First-principles data

Q: What does DFT (PBE) give for La3ScBr3 in Pm-3m?
A: The density of states within about 0.2 eV of the Fermi level is 1.348 states/eV per atom.

Q: What does PET-OMat-S (machine-learned potential) give for Co3PdSi4 in R3, #146?
A: The lowest optical phonon at the zone centre (negative if imaginary) is 128.8 cm⁻¹.

Q: What does rev-vdW-DF2 give for SnGe3Se4 in Pm, #6 (uniaxial strain ε = +2% along [100])?
A: The energy relative to the unstrained cell is 0.584 meV/atom and the uniaxial stress, positive in tension is 0.401 GPa.

Q: What does WC give for Y2TaNbO8 in C2, #5?
A: The calculated smallest direct gap is 3.848 eV.

Q: What does GW (G0W0 from PBE) give for Ba2SnTiO6 in Fm-3m, #225 (at 5 gigapascals)?
A: The calculated smallest direct gap is 4.829 eV.

Q: What does DFT-LDA give for chalcopyrite CGSe ((001) biaxial strain, ε = -1.5%)?
A: The strain normal to the (001) plane is 1.844 %.

Task: estimate the DFT (PBEsol) result for a sheet of Ti3SeS5.
Answer: work function 5.59 eV

Q: What does SevenNet-0 (machine-learned potential) give for Y3AlO6 in R3, #146?
A: The bulk modulus is 141 GPa.

Task: estimate the r2SCAN meta-GGA result for Co4HfZrSi4 in P4/mmm, #123 (uniaxial strain ε = +1.2% along [110]).
Answer: density of states within about 0.2 eV of the Fermi level 0.474 states/eV per atom, energy relative to the unstrained cell 1.870 meV/atom and uniaxial stress, positive in tension 3.764 GPa

Q: What does PET-MAD-S 1.6 (machine-learned potential) give for hexagonal delafossite copper scandium oxide?
A: The bulk modulus is 146 GPa.

Task: estimate the DFT (PBEsol) result for Ga4SbAs3 in P-43m, #215.
Answer: bulk modulus 61 GPa

Q: What does rev-vdW-DF2 give for 1T-HfSe2 in P-3m1?
A: The bulk modulus is 35 GPa.

Task: estimate the PET-OMat-S (machine-learned potential) result for Fe2CoNi in P4/mmm, #123.
Answer: formation energy 0.01 eV per atom

Task: estimate the DFT (PBEsol) result for GeTiO4 in P63 (remark: doubtful).
Answer: lattice constant a 5.610 Å and mean distance to the nearest neighbour 1.751 Å

Task: estimate the DFT (PBEsol) result for BaSrHf2O6 in Imm2, #44 (at 20 gigapascals).
Answer: calculated band gap 3.96 eV

Q: What does DFT (PBE) give for 3C-SiC in F-43m (+0.5% biaxial strain in the (001) plane)?
A: The lowest optical phonon at the zone centre (negative if imaginary) is 768.5 cm⁻¹, the mean electronic relative permittivity is 7.023, the long-wavelength refractive index (mean over directions) is 2.650 and the birefringence (extraordinary less ordinary index) is -0.006.
In the lab, unstrained SiC (F-43m) shows an electronic permittivity of 6.52. In the lab, unstrained SiC (phase not stated) shows a size of the birefringence of 0.043 (single crystal, at 589 nm). In the lab, unstrained SiC (β, F-43m) shows a refractive index of 2.6446 (at 616 nm).

Task: estimate the DFT (PBEsol) result for Ti2GeO6 in C222, #21.
Answer: longest distance from Ge to its first shell of neighbours 1.743 Å

Task: estimate the r2SCAN meta-GGA result for SnGe2Si3N8 in Pm, #6 ((010) biaxial strain, ε = -1.2%).
Answer: lowest optical phonon at the zone centre (negative if imaginary) 93.21 cm⁻¹, mean electronic relative permittivity 4.596 and long-wavelength refractive index (mean over directions) 2.144

Task: estimate the PET-MAD-S 1.6 (machine-learned potential) result for Hf2Ge in I4/mcm, #140 ((100) biaxial strain, ε = +3%).
Answer: energy relative to the unstrained cell 23.98 meV/atom and mean in-plane stress, positive in tension 6.378 GPa

Task: estimate the DFT (PBE) result for MgCdZn2O4 in Pm, #6 (uniaxial ε_[010] = +3.6%, ε⊥ = 0).
Answer: mean distance to the nearest neighbour 2.041 Å, shortest distance from Mg to its first shell of neighbours 1.983 Å and longest distance from Mg to its first shell of neighbours 2.058 Å

Q: What does DFT (PBEsol) give for Ti3AlO6 in R3 (on the lattice of Ti3GaO6)?
A: The magnetic moment is 0.09 μB per atom.

Q: What does DFT (PBEsol) give for BaSnHf2O6 in P4/mmm, #123?
A: The hole mass (harmonic mean over directions) is 0.519 m_e.

Task: estimate the PBE+U result for GdCo4B in P6/mmm.
Answer: lattice constant a 5.043 Å and lattice constant c 6.824 Å
Experiment gives it a = 5.034 Å (CeCo4B type, 298 K).

Task: estimate the r2SCAN meta-GGA result for MoCd3 in Pm-3m, #221.
Answer: elastic constant C44 70.38 GPa, Poisson's ratio (Hill average) 0.296, longitudinal speed of sound in a polycrystal 4.437 km/s, transverse speed of sound in a polycrystal 2.390 km/s and elastic Debye temperature 299.1 K

Task: estimate the MACE-MPA-0 (machine-learned potential) result for Pd2Ni2SiGe3 in Pm, #6 ((001) biaxial strain, ε = +2%).
Answer: energy relative to the unstrained cell 5.984 meV/atom and mean in-plane stress, positive in tension 3.181 GPa

Q: What does TPSS give for GaAlNAs in Pmm2, #25 (lattice parameters set to GaAlNP values)?
A: The calculated band gap is 0.00 eV.

Task: estimate the DFT (PBEsol) result for TaNbC in P2/m, #10 ((001) biaxial strain, ε = -1%).
Answer: longest distance from C to its first shell of neighbours 2.184 Å and strain normal to the (001) plane 0.742 %

Q: What does r2SCAN meta-GGA give for InGaO2 in P-6m2, #187 (remark: doubtful)?
A: The density of states within about 0.2 eV of the Fermi level is 0.065 states/eV per atom.

Q: What does PBE0@PBE give for In4Se3S in Pm, #6?
A: The calculated smallest direct gap is 1.694 eV.

Q: What does GFN1-xTB (tight binding) give for indium mononitride (InN) in F-43m, #216?
A: The transverse speed of sound in a polycrystal is 2.229 km/s and the elastic Debye temperature is 286.9 K.
When InN (P63mc) is measured, the Debye temperature is 660 K (calorimetric, fit over narrow temperature range, heat capacity Debye fit).

Task: estimate the LAK result for barium indium tantalate (Ba2InTaO6) in Fm-3m, #225 (remark: doubtful).
Answer: hole mass (harmonic mean over directions) 1.404 m_e

Task: estimate the DFT (PBE) result for TiNiZn2 in P4/mmm (remark: doubtful: it includes the strain energy of another functional's geometry).
Answer: formation energy -0.17 eV per atom